r²SCAN+D3(BJ)-ATM run on orthorhombic Cu3 O2 S2 Sr1 (space group Amm2, #38) finished: volume per atom = 17.0 A^3/atom
r²SCAN+rVV10 run on Pb3Zn3Te5Se (space group Cm) finished: volume per atom = 33.1 A^3/atom
DFT-HSE06 run on cubic Cu4 Hf1 W1 (space group F-43m, #216) (remark: doubtful) finished: volume per atom = 14.1 A^3/atom
DFT-r2SCAN run on monoclinic La1 Lu1 O8 Ta2 (space group C2, #5) finished: volume per atom = 12.8 A^3/atom
PET-MAD-S 1.6 (machine-learned potential) run on orthorhombic As3 In4 Sb1 (space group Amm2, #38) finished: volume per atom = 30.0 A^3/atom
PET-OMat-S (machine-learned potential) run on monoclinic Fe5 V1 (space group P2/m, #10) finished: volume per atom = 11.7 A^3/atom
r²SCAN+SOC run on tetragonal Au1 Nb7 (space group P4/mmm, #123), pressurized to 16 GPa finished: volume per atom = 16.6 A^3/atom
HSE12s run on orthorhombic Mg1 Zr3 (space group Fmmm, #69) finished: volume per atom = 22.6 A^3/atom
DFT (LDA) run on hexagonal Co1 Ir1 V1 (space group P6_3/mmc, #194) finished: volume per atom = 11.9 A^3/atom
DFT (LDA) run on RbMgCl3 (space group Pm-3m) finished: volume per atom = 23.3 A^3/atom [measured: RbMgCl3 (P63/mmc): volume 25.54 Å³/atom (diffraction)]
PET-OMAD-S (machine-learned potential) run on hexagonal B6 V2 Zr1 (space group P6/mmm, #191) finished: volume per atom = 8.5 A^3/atom
rMS-RPBEl run on orthorhombic Al1 Ru1 Ta1 Ti1 (space group Pmmm, #47) finished: volume per atom = 15.5 A^3/atom
HSE06+D3(BJ) run on monoclinic Ga5 In1 S1 Se5 (space group Cm, #8), pressurized to 3 GPa finished: volume per atom = 22.3 A^3/atom
OFR2 run on tetragonal Al1 Co1 Ge1 (space group P4/nmm, #129) finished: volume per atom = 13.9 A^3/atom
DFT-r2SCAN run on rhombohedral Au3 In2 Sb5 (space group R3m, #160) finished: volume per atom = 31.3 A^3/atom
DFT-HSE06 run on monoclinic Cd3 Mg2 Se3 Te3 Zn1 (space group Cm, #8) finished: volume per atom = 30.2 A^3/atom
DFT-r2SCAN run on monoclinic Cu4 S3 Se3 Zr2 (space group Cm, #8), (001) biaxial strain, ε = -3% finished: volume per atom = 19.5 A^3/atom
MACE-MPA-0+D3(BJ) (machine-learned potential) run on rhombohedral C5 N4 (space group R3c, #161) finished: volume per atom = 20.3 A^3/atom
DFT-HSE06 run on Rh2In2Sn (space group P-3m1), +3% biaxial strain in the (0001) plane finished: volume per atom = 19.8 A^3/atom
DFT (LDA) run on rhombohedral Cd6 S2 Se5 Zn1 (space group R3m, #160) finished: volume per atom = 25.8 A^3/atom
OFR2 run on orthorhombic Ac1 Lu1 Se3 (space group Cmcm, #63) finished: volume per atom = 27.1 A^3/atom
SevenNet-0 (machine-learned potential) run on Mg2Sc6CO (space group Fm-3m) finished: volume per atom = 18.4 A^3/atom
DFT-PBEsol run on trigonal Cl6 Cs1 Hg1 In1 (space group P312, #149) finished: volume per atom = 33.6 A^3/atom
HSE03 run on monoclinic As1 P3 Ta4 (space group Cm, #8) finished: volume per atom = 16.0 A^3/atom
SevenNet-l3i5 (machine-learned potential) run on rhombohedral Cd1 Pb3 Se3 Te1 (space group R3m, #160) finished: volume per atom = 35.1 A^3/atom
DFT-r2SCAN run on tetragonal Cu1 Nb1 Rh2 (space group P4/mmm, #123) finished: volume per atom = 14.0 A^3/atom
DFT-HSE06 run on Nb2TaVC4 (space group R-3m) finished: volume per atom = 10.5 A^3/atom
DFT-HSE06 run on monoclinic Hg1 Pb1 Se2 Te2 Zn2 (space group Cm, #8) finished: volume per atom = 30.4 A^3/atom
rVV10 run on monoclinic Br4 C2 S2 (space group P2_1/c, #14) finished: volume per atom = 24.5 A^3/atom
DFT-PBEsol run on monoclinic Ac3 Lu1 O6 (space group Cm, #8) finished: volume per atom = 16.8 A^3/atom
DFT-r2SCAN run on tetragonal Ba1 Co1 P2 Rh1 (space group I-4m2, #119) finished: volume per atom = 18.8 A^3/atom
MACE-MPA-0 (machine-learned potential) run on rhombohedral Mg1 O8 S2 Sr1 (space group R-3, #148), (0001) biaxial strain, ε = +3% finished: volume per atom = 12.8 A^3/atom